DFT results

Cr3GaC2 (space group P63/mmc); GAM; net magnetic moment: 0.8 μB/atom
paramelaconite (Cu$_4$O$_3$); r2SCAN (remark: doubtful: the average over energy may be far from the value at the Fermi level itself, and can even change the other way); density of states within about 0.4 eV of the Fermi level: 0.190 states/eV per atom
Hg$_6$SSe$_2$Te$_3$ (space group Pmm2, No. 25); Stillinger-Weber (force field) (remark: without LO-TO splitting); highest zone-center phonon frequency: 327 cm-1
TiIrNi$_2$Ge$_2$ (space group P4mm, No. 99); WC; density of states within about 0.2 eV of the Fermi level: 1.056 states/eV per atom
L12 Pt$_3$Ga, [110]–[001] shear strain: +2.25%; mBEEF; calculated band gap: 0.0 eV
palmierite-type Sr$_3$V$_2$O$_8$; WC; calculated band gap: 3.7 eV; vs observed: band gap = 3.75 eV (powder, UV-vis diffuse reflectance)
S (space group Cmcm, No. 63), at a pressure of 4.5 GPa; rev-vdW-DF2; calculated band gap: 0.5 eV; vs observed: S (orthorhombic, Fddd) at ambient pressure: band gap = 2.6 eV
ZnVO$_3$ (space group C2/c, No. 15), spin polarization neglected; r2SCAN; volume: 11 Å³/atom